DFT results

With r2SCAN, we obtain for Nb<sub>3</sub>Au<sub>2</sub> in #139 (+3% axial strain in the [001] direction) a volume of 17.8 Å³ per atom. When unstrained Nb3Au2 (I4/mmm) is measured, the volume is 17.34 Å³/atom (diffraction).